First-principles data

Experimentally, CsZnPO4 (Pna21) has a volume of 16.83 Å³/atom (diffraction). orthorhombic CsZnPO4 in Pna21 was studied in DFT-r2SCAN, where its volume per atom equals 16.8 Å³ per atom.

Within r2SCAN+rVV10, C17H12Mn2O5 in Pmn21 is found to have a volume per atom of 9.9 Å³ per atom.

tetragonal BaAu2Sb2 in P4/nmm was studied in r2SCAN+rVV10, where its volume per atom equals 26.4 Å³ per atom.

Within r2SCAN+rVV10, monoclinic Rb2BaUSe4 in P2/m is found to have a volume per atom of 34.4 Å³ per atom.

Within DFT-r2SCAN, Ag3PbBr2F6 in C2/m is found to have a volume per atom of 18.5 Å³ per atom.

Within DFT-r2SCAN, monoclinic W4B3 in C2/m is found to have a volume per atom of 11.5 Å³ per atom.

Within r2SCAN+rVV10, rhombohedral FrRb4I5 in R-3m is found to have a volume per atom of 50.7 Å³ per atom.

Within r2SCAN+rVV10, monoclinic K3LiPu2Se6 in C2/m is found to have a volume per atom of 28.6 Å³ per atom.

Within r2SCAN+rVV10, C16H15BrN2OS2 in P-1 is found to have a volume per atom of 10.5 Å³ per atom.

Within DFT-r2SCAN, triclinic K3RhO3 in P-1 is found to have a volume per atom of 19.8 Å³ per atom.

orthorhombic ScTi2Ru in Immm was studied in DFT-r2SCAN, where its volume per atom equals 17.2 Å³ per atom.

tetragonal Ba2Ca2Cu3HgO8 in P4/mmm was studied in r2SCAN+U, where its volume per atom equals 14.9 Å³ per atom.

Within DFT-r2SCAN, orthorhombic Sr3Ag2Sn3 in Cmcm is found to have a volume per atom of 29.2 Å³ per atom.

Within r2SCAN+U, monoclinic LiCr3O8 in C2/m is found to have a volume per atom of 11.7 Å³ per atom.

Within DFT-r2SCAN, tetragonal Li2HfZrIr2Ge2 in P-4m2 is found to have a volume per atom of 15.2 Å³ per atom.

Within DFT-r2SCAN, SrAgGaSn2 in I-4m2 is found to have a volume per atom of 26.2 Å³ per atom.

Within DFT-r2SCAN, tetragonal Mg2Rh5AlB2 in P4/mbm is found to have a volume per atom of 12.6 Å³ per atom.

Within DFT-r2SCAN, D03-ordered Fe3Co is found to have a volume per atom of 11.4 Å³ per atom.

Within DFT-r2SCAN, orthorhombic SrSnS3 in Cmcm is found to have a volume per atom of 23.1 Å³ per atom.

Within r2SCAN+U, CeFeO3 in Pnma is found to have a volume per atom of 12.1 Å³ per atom.

tetragonal La2Pt4AlGe3 in P-4m2 was studied in DFT-r2SCAN, where its volume per atom equals 19.4 Å³ per atom.

Within DFT-r2SCAN, rhombohedral CePaSe2 in R-3m is found to have a volume per atom of 25.8 Å³ per atom.

cubic HfTaTc2 in Fm-3m was studied in DFT-r2SCAN, where its volume per atom equals 16.5 Å³ per atom.

Within DFT-r2SCAN, tetragonal Zr2PdGa8 in P4/mmm is found to have a volume per atom of 17.2 Å³ per atom.